First-principles data

| Compound | Space group | Case | measured | Functional | Remark | Formation energy per atom [eV atom⁻¹] |
|---|---|---|---|---|---|---|
| In₂CTe | #160 | - | - | PBEsol | doubtful: it includes the strain energy of another functional's geometry | 0.52 |
| GaInSe₂ | #160 | - | - | PET-OMat-S (machine-learned potential) | doubtful: it includes the strain energy of another functional's geometry | -0.52 |
| HfPtS4 | P2/m | - | - | PET-OMat-S (machine-learned potential) | doubtful: it includes the strain energy of another functional's geometry | -0.88 |
| GaN | R-3m | - | GaN (P63mc): formation enthalpy = -160 kJ/mol (298 K, thermochemical tables) | PET-OMat-S (machine-learned potential) | - | 0.01 |
| VTi₂N₃ | #139 | - | - | BLYP | doubtful: it includes the strain energy of another functional's geometry | -1.42 |
| PtPd3Ni2Si3 | Amm2 | - | - | PBE | doubtful: it includes the strain energy of another functional's geometry | -0.64 |
| Ni₂Ti₂GeSi | #31 | - | - | MACE-MPA-0 (machine-learned potential) | - | -0.76 |
| Ta2NbGe6 | C222 | - | - | MACE-MPA-0 (machine-learned potential) | - | -0.28 |
| InKS₂ | #166 | - | - | r²SCAN+rVV10 | doubtful: it includes the strain energy of another functional's geometry | -1.19 |
| α-PdBi₂ | #12 | - | - | PBE | - | -0.24 |
| Al₅Co₄Ti₃ | #6 | - | - | PBEsol | - | -0.38 |
| InSc₃Y₂N₆ | #8 | - | - | PET-OMAD-S (machine-learned potential) | - | -1.60 |
| Na3TaNb2O9 | Amm2 | - | - | revTPSS | doubtful: it includes the strain energy of another functional's geometry | -2.41 |
| Ge₃CSi₄O₁₆ | #5 | - | - | PBEsol | doubtful: it includes the strain energy of another functional's geometry | -2.02 |
| MnBiSbTe4 | R3m | sheet, 1 layer | - | PET-OMat-S+D3(BJ) (machine-learned potential) | - | -0.12 |
| SiGeS₂Se₂ | #11 | - | - | PBE+D3(BJ) | - | -0.37 |